1. TaWCB in P-6m2: PET-OMAD-S (machine-learned potential) atomic volume 13 Å³/atom
2. trigonal ordered In0.5Ga0.5Sb in P3m1: DFT (LDA) atomic volume 30 Å³/atom
3. monoclinic HfTi2NiSi4 in Pm, -0.5% uniaxial deformation along [001]: DFT (PBEsol) atomic volume 14 Å³/atom
4. defect chalcopyrite HgGa2Se4: DFT (r2SCAN) atomic volume 26 Å³/atom
5. tetragonal MnCo in P4/mmm, -2% (110) biaxial strain: DFT (PBEsol) atomic volume 10 Å³/atom
6. cubic Ca2ZrRuO6 in Fm-3m: SevenNet-0 (machine-learned potential) atomic volume 13 Å³/atom
7. TaW7 in C2/m: DFT (PBEsol) atomic volume 16 Å³/atom
8. orthorhombic ordered Cs0.5Rb0.5AuO2 in Amm2: DFT (PBEsol) atomic volume 23 Å³/atom
9. Sn6Te5Se in Amm2: rev-vdW-DF2 atomic volume 31 Å³/atom
10. tetragonal RhCuAl4 in I422, -2% uniaxial deformation along [110]: MACE-MPA-0 (machine-learned potential) atomic volume 15 Å³/atom
11. tetradymite-type Sb2SeTe2: DFT (LDA) atomic volume 29 Å³/atom [expt.: volume = 30.32 Å³/atom (302 K, diffraction)]
12. CrMoN2 in P3m1: DFT (PBE) (remark: doubtful) atomic volume 9 Å³/atom